DFT results

Al2In3P3Sb2 in Imm2, no. 44, on the lattice of In3Al2As3Sb2 | DFT-HSE06 | calculated band gap 0.80 eV
Zn4Sr2GeSi3 in P-4m2, no. 115, -1% biaxial strain in the (001) plane | OFR2 | atomic volume 18.7 Å³ per atom
Ge in P43212, no. 96, +0.5% biaxial strain in the (001) plane | DFT-HSE06 | calculated band gap 0.97 eV
CoPd2Zr in P4/mmm, no. 123 | MACE-MPA-0 (machine-learned potential) | lowest zone-center optical phonon frequency (negative if imaginary) 131.0 1/cm
NbAg in P4/nmm | MS-B86bl | density of electronic states g(E) within roughly 0.2 eV on either side of the Fermi level 0.786 states/eV per atom | mean Fermi velocity ⟨vF⟩ 3.932 10⁵ m/s
rocksalt CdS in Fm-3m, no. 225, at 7.5 GPa | SevenNet-0 (machine-learned potential) | atomic volume 19.2 Å³ per atom; vs experiment: CdS (F-43m) at ambient pressure: volume = 24.81 Å³/atom (diffraction)
Ag4SnTe4 in I-42m | PET-OMat-S (machine-learned potential) | atomic volume 30.8 Å³ per atom
Sn2BaCs2Te4 in C2/m, no. 12 | DFT-HSE06 | calculated band gap 1.07 eV
Ag4AuPdLa2 in P1, no. 1, P1 order with 33% unlike pairs | DFT-r2SCAN | density of electronic states g(E) within roughly 0.4 eV on either side of the Fermi level 0.397 states/eV per atom | energy relative to the C2 ordering 1.412 meV atom⁻¹
Ca3Hg3As2Sb in P-62m | DFT-r2SCAN (remark: doubtful) | density of electronic states g(E) within roughly 0.2 eV on either side of the Fermi level 0.259 states/eV per atom
AuMn in Pm-3m, no. 221 | r2SCAN+rVV10 (remark: doubtful: the cell's symmetry or starting geometry may have kept it from a lower structure) | atomic volume 16.2 Å³ per atom
K3BrI2 in Imm2, no. 44 | PET-OMAD-S (machine-learned potential) | formation energy -1.56 eV atom⁻¹
HfTi4SiN2 in P-6m2, no. 187 | BEEF-vdW | density of electronic states g(E) within roughly 0.2 eV on either side of the Fermi level 0.679 states/eV per atom
AlKSeTe in P2221, no. 17 | TASK | calculated band gap 4.14 eV
Pt3V in Pm-3m, no. 221, at 3 GPa | PET-OMat-S (machine-learned potential) | atomic volume 14.8 Å³ per atom; vs experiment: Pt3V (Pm-3m) at ambient pressure: volume = 14.59 Å³/atom (diffraction)
RhLaCd2 in Cmcm, no. 63, +3% uniaxial strain along [010], other dimensions held | DFT-PBEsol | density of electronic states g(E) within roughly 0.2 eV on either side of the Fermi level 0.567 states/eV per atom | strain energy 8.277 meV atom⁻¹ | uniaxial stress (tension positive) 3.997 GPa